{"compound": "MgAuGaSe3", "space_group": "No. 8", "system": "in the unit cell of MgAgGaSe3", "method": "TM", "mean density of states in a window of roughly ±0.2 eV centred on EF [states/eV per atom]": 0.035}
{"compound": "B2 MnPd", "space_group": "No. 221", "system": "+1.2% biaxial strain parallel to (001)", "method": "r2SCAN", "remark": "not the ground state", "lowest Γ-point phonon frequency excluding acoustic modes (imaginary reported as negative) [1/cm]": 201.3}
{"compound": "Sr2Y2NaAgSe6", "space_group": "Amm2", "method": "MVS", "orientationally averaged effective hole mass (harmonic average) [m_e]": 0.619}
{"compound": "Ac2Lu2Te5S", "space_group": "Cm", "system": "-2.4% biaxial strain in the (010) plane", "method": "PBEsol", "average volume per atom [Å³/atom]": 30}
{"compound": "BaCa2Al", "space_group": "No. 123", "method": "r2SCAN+SOC", "average volume per atom [Å³/atom]": 38}
{"compound": "SrLa2Te2F4", "space_group": "No. 139", "method": "r2SCAN", "remark": "doubtful", "ε∞ (isotropic average)": 5.737, "directionally averaged long-wavelength refractive index": 2.395}
{"compound": "Rb2MgGeO4", "space_group": "No. 82", "method": "PBEsol", "ΔHf [eV per atom]": -2.0}
{"compound": "TiNbAu", "space_group": "P4/nmm", "method": "SevenNet-0 (machine-learned potential)", "elastic stiffness c44 [GPa]": 30.19, "Hill-averaged Poisson ratio": 0.426, "longitudinal wave speed cL in a polycrystal [km s⁻¹]": 4.142, "vt (polycrystal) [km s⁻¹]": 1.491, "Debye temperature ΘD from the average sound velocity [K]": 193.9}
{"compound": "ordered InP0.4As0.6", "space_group": "No. 119", "method": "r2SCAN+D3(BJ)", "average volume per atom [Å³/atom]": 27}
{"compound": "Li2ThSnSe4", "space_group": "P2/m", "system": "-2% biaxial strain in the (001) plane", "method": "r2SCAN", "longest Li–neighbour distance in the first coordination sphere [Å]": 2.923, "ε⊥ (normal to the (001) plane) [%]": 1.238}
{"compound": "MgPb7SSe7", "space_group": "No. 156", "method": "r2SCAN", "ΔHf [eV per atom]": -0.6}
{"compound": "SnMgTe2", "space_group": "No. 156", "method": "rVV10", "average volume per atom [Å³/atom]": 36}
{"compound": "PtNiSi4", "space_group": "No. 166", "method": "PBEsol", "average volume per atom [Å³/atom]": 15}
{"compound": "RbMgBi", "space_group": "P4/nmm", "system": "-2.25% biaxial strain in the (110) plane, other dimensions held", "method": "HSE06", "calculated direct band gap [eV]": 1.069, "E_strained − E_unstrained [meV per atom]": 5.848, "average of the two in-plane principal stresses (tension taken as positive) [GPa]": -1.239}
{"compound": "SrH2PbO2BrCl", "space_group": "No. 8", "method": "DD-r2SCANH", "calculated direct band gap [eV]": 5.669}
{"compound": "W3NbC2Si2", "space_group": "No. 156", "method": "PBEsol", "theoretical density [g/cm3]": 11.64, "mean nearest-neighbor separation [Å]": 2.253, "lattice parameter a [Å]": 3.142, "c lattice constant [Å]": 12.09, "average distance from the Nb site to its 3 nearest neighbors [Å]": 2.183}
{"compound": "KGaSnS4", "space_group": "No. 82", "system": "+1.5% (001) biaxial strain, out-of-plane dimension fixed", "method": "r2SCAN", "E_strained − E_unstrained [meV per atom]": 2.300, "average of the two in-plane principal stresses (tension taken as positive) [GPa]": 0.838}
{"compound": "IrPt2Cu", "space_group": "Pmmm", "method": "OFR2", "mean density of states in a window of roughly ±0.2 eV centred on EF [states/eV per atom]": 1.102, "mean Fermi speed [10⁵ m/s]": 2.852}
{"compound": "CoCu2In2", "space_group": "P3m1", "system": "at 4 GPa", "method": "PBEsol+SOC", "remark": "doubtful", "magnetization M [μB per atom]": 0.0}
{"compound": "Ba3Bi2", "space_group": "No. 148", "method": "HSE06", "remark": "doubtful: it includes the strain energy of another functional's geometry", "ΔHf [eV per atom]": -1.1}
{"compound": "TaW5Ti2", "space_group": "I4/mmm", "method": "r2SCAN", "average volume per atom [Å³/atom]": 16}
{"compound": "ordered In0.5Ga0.5BAs2", "space_group": "No. 38", "method": "PBEsol", "GH [GPa]": 51.16, "Young's modulus (Voigt–Reuss–Hill average) [GPa]": 128.4, "Hill-averaged Poisson ratio": 0.255, "hardness (Vickers, empirical estimate) [GPa]": 7.726, "longitudinal wave speed cL in a polycrystal [km s⁻¹]": 5.299, "vt (polycrystal) [km s⁻¹]": 3.038}
{"compound": "Ag3Sn", "space_group": "No. 139", "method": "optB88-vdW", "average volume per atom [Å³/atom]": 20, "experiment": "Ag3Sn (Pmmn): volume 18.49 Å³/atom (diffraction)"}
{"compound": "In4NP3", "space_group": "No. 160", "system": "+2% biaxial strain parallel to (0001)", "method": "PET-OMAD-S (machine-learned potential)", "remark": "without LO-TO splitting", "maximum zone-center phonon frequency (no LO-TO splitting) [1/cm]": 499}